Calculated properties

[BEEF-vdW] bismuth telluride Bi8Te3 [R-3m]: atomic volume = 37.9 Å³ per atom
[PBEsol] hexagonal Mn5Ge3 [P63/mcm], -2.4% biaxial strain in the (0001) plane: atomic volume = 12.5 Å³ per atom
[r2SCAN] Mg-Ir-Pt-Al compound Mg4IrPtAl2 [P-6m2], (0001)-plane biaxial strain: -2%: atomic volume = 17.1 Å³ per atom
[PET-MAD-S 1.6+D3(BJ) (machine-learned potential)] lutetium oxide Lu2O3 [Cmcm], (010)-plane biaxial strain: -1%: atomic volume = 12.2 Å³ per atom; vs measured: unstrained Lu2O3 (I213): volume 14.02 Å³/atom (diffraction)